| Compound | Space group | Theory | Result | measured |
|---|---|---|---|---|
| tetragonal MgBeF4 | I41/amd | PBE0 | calculated Eg 11.04 eV | - |
| NiAs-type BaO | P63/mmc | PBEsol, harmonic | softest optical mode frequency at q = 0 in GGA-PBEsol (negative if unstable) 81 1/cm; highest Γ-point phonon frequency without LO-TO splitting (PBEsol) 427 1/cm; PBEsol frequency of the softest cell-doubling mode (negative values denote imaginary modes) 49 1/cm; most negative imaginary-mode wavenumber calculated with the PBEsol functional (0 if none) 0 1/cm; maximum lattice vibrational frequency at the PBEsol level 427 1/cm; ⟨ωph⟩ from PBEsol 174 1/cm | BaO (Fm-3m): highest zone-centre phonon = 146 cm⁻¹ (infrared TO mode) |
| monoclinic ZnWMoO7 | P21/m | r2SCAN meta-GGA | formation energy -2.03 eV/atom | - |
| CsBeAuS2 | Cccm | HSEsol | formation energy -0.97 eV/atom | - |
| orthorhombic Rb2RaF4 | Pbam | r2SCAN meta-GGA | magnetization M 0.00 μ_B/atom | - |
| B2 YIn | Pm-3m | r2SCAN meta-GGA | formation energy -0.60 eV/atom | - |
| triclinic PbSn2F6 | P-1 | DD-r2SCANH with spin-orbit coupling | minimum direct energy gap less the fundamental gap with the dielectric-dependent hybrid DD-r²SCANH 0.32 eV | - |
| orthorhombic Cs4Fe3F10 | Cmce | r2SCAN+U | magnetization M 0.00 μ_B/atom | - |